Simulation summary

HSE run on ordered AlP0.75Sb0.25 [R3m, No. 160], uniaxial strain ∥ [0001]: +1.2% finished: computed Eg^dir = 1.361 eV
BEEF-vdW run on Ca3Ag2Cu [Cmmm] finished: mean density of states in a window of roughly ±0.2 eV centred on EF = 0.798 states/eV per atom
HSE run on ordered In0.8Ga0.2Sb [Imm2, No. 44], biaxially strained by -1.2% in the (001) plane finished: computed VBM–CBM gap = 0.32 eV [experiment: unstrained In0.8Ga0.2Sb (alloy, F-43m): band gap = 0.23 eV (polycrystal, 300 K, electrical and optical)]
PBEsol+D3(BJ) run on hexagonal ZnTe [P63mc, No. 186], biaxially strained by +2% in the (11-20) plane finished: average volume per atom = 28.5 Å3/atom [experiment: unstrained ZnTe (P63mc): volume = 27.59 Å³/atom (diffraction)]